First-principles data

| formula | symmetry | system | functional | remark | result | lab value |
|---|---|---|---|---|---|---|
| CuAu-ordered AlGaN2 | - | neutral missing nitrogen atom, calculated in a cell of 32 atoms | optB88-vdW | - | net spin moment of the cell 0.957 μB; largest spin moment on one atom 0.207 μB | - |
| NbTi3C4 (niobium titanium carbide) | R-3m, #166 | nitrogen incorporated on the carbon sublattice (next to 6 Ti), 1 out of 16 | DFT-PBE | - | substitution energy -1.81 eV | - |
| rock-salt SnS | Fm-3m | - | SevenNet-l3i5 (machine-learned potential) | - | highest zone-centre vibration of the computed cell 84.76 cm⁻¹ | - |
| In2NAs | P3m1, #156 | silicon incorporated on the nitrogen sublattice (site 1 of 2), dopant: Si, 25% | DFT-PBE | - | density of states within about 0.4 eV of the Fermi level 0.183 states/eV per atom | - |
| RuRh | P4/mmm | - | DFT-r2SCAN | - | bulk modulus 311 GPa | - |
| (110)-oriented β-MnNi surface | - | slab thickness = 6.1 Å | MEAM (force field) | - | surface energy 1.52 J/m² | - |
| HgZnSe2 (mercury zinc selenide) | P63mc, #186 | - | PBE+D4 | - | computed band gap 0.00 eV | - |
| WMoN2 (tungsten molybdenum nitride) | Pmm2, #25 | neutral missing nitrogen atom (next to 2 Mo and 4 W), 32-atom supercell, referenced to the pure elements | PET-MAD-S 1.6 (machine-learned potential) | - | formation energy 0.85 eV | - |
| intermetallic MoW3 | I4/mmm, #139 | (001) biaxial strain, ε∥ = +1% | PW91 | doubtful | density of states within about 0.4 eV of the Fermi level 0.526 states/eV per atom | - |
| Na2S (sodium sulfide) | - | (111) surface slab, slab thickness of about 11 Å | BLYP | - | electron affinity 0.83 eV | - |
| L12 FeNi3 | Pm-3m, #221 | - | DFT (LDA) | doubtful | mean Fermi velocity 3.175 10⁵ m/s | - |
| rhombohedral Bi2Se3 | - | 2D sheet, 1 monolayer | r2SCAN+rVV10 | - | ionization potential 6.21 eV | - |
| intermetallic Mg2Ag | - | (001) surface slab, ~10 Å thick, outermost Mg replaced by Cd | optB88-vdW | - | work function 4.12 eV | - |
| Ga2In2P3As | Cm, #8 | - | AM05 | - | computed band gap 0.62 eV | - |
| AlNbO4 (aluminum niobium oxide) | Cmmm, #65 | molybdenum incorporated on the niobium sublattice, +2% (001) epitaxial strain ({001} in tetragonal indexing), dopant fraction 1/4 | DFT-PBE | doubtful | largest spin moment on one atom 0.621 μB | - |
| intermetallic Ta2NbAl9 | Fmmm, #69 | tungsten incorporated on the tantalum sublattice, 1 out of 6 | DFT-PBE | - | density of states within about 0.4 eV of the Fermi level 0.196 states/eV per atom | - |
| Si2CN4 | Aea2 | (100) surface, 13.8 Å film | DFT (LDA) | - | electron affinity 3.21 eV | - |
| La4N2S3 | Pnnm | - | HSE03 | - | computed band gap 1.78 eV | - |
| (010)-oriented intermetallic PtNi2 surface | P21/m, #11 | slab thickness = 6.7 Å | DFT-PBEsol | - | computed band gap 0.00 eV | - |
| (100)-oriented Ti2SiGe surface | C2/m, #12 | slab thickness = 8.7 Å | DFT (LDA) | - | density of states within about 0.2 eV of the Fermi level 0.770 states/eV per atom | - |
| Sc3InN4 | I4/mmm | neutral N vacancy (next to 2 In and 4 Sc), 32-atom cell, from the pure elements | MACE-MPA-0+D3(BJ) (machine-learned potential) | - | formation energy 2.29 eV | - |
| Pb5SSe2Te2 | R3m, #160 | - | DFT-PBEsol | - | volume 29.7 Å³ per atom | - |
| (110)-oriented tetragonal VLaO4 surface | I41/amd, #141 | slab thickness = 10.5 Å | DFT-HSE06 | - | computed band gap 4.41 eV | bulk VLaO4 (monoclinic monazite, P21/c): band gap 3.4 eV (powder, 300 K, diffuse reflectance) |
| (100)-oriented Li2GeO3 surface | Cmc21, #36 | slab thickness = 4.8 Å | DFT-r2SCAN | - | ionization potential 6.32 eV | - |
| Ni3Te2 (nickel telluride) | P21/m, #11 | - | DFT-PBEsol | - | shortest distance between two atoms 2.482 Å | - |
| Ga6Te3Se2S | - | 2D sheet | DFT (LDA) | - | formation energy -0.40 eV per atom | - |
| intermetallic Ni5Au7AgIn3 | Amm2, #38 | gallium incorporated on the indium sublattice (next to 10 Au and 2 Ni), 1 out of 6 | DFT-PBE | - | density of states within about 0.4 eV of the Fermi level 0.628 states/eV per atom | - |
| intermetallic FeRu | Fd-3m, #227 | - | DFT-PBEsol | not the ground state | net magnetic moment 0.77 μB per atom | - |
| NiCu2Al3 | P2/m | neutral Al vacancy (next to 4 Cu and 4 Ni), 24-atom cell, from the pure elements | DFT-r2SCAN | - | formation energy 1.66 eV | - |
| ZrSiO4 | I41/amd | (110) surface, 4.7 Å film | RPBE | - | ionization potential 7.52 eV | - |
| SbNbS4 | P-6m2 | P substituting for S (next to 3 Sb), 1 in 16 | MACE-MPA-0 (machine-learned potential) | doubtful: it includes the strain energy of another functional's geometry | substitution energy 0.99 eV | - |
| MoTiS2Te2 | P-6m2, #187 | - | PBE+D3(BJ) | - | formation energy -0.77 eV per atom | - |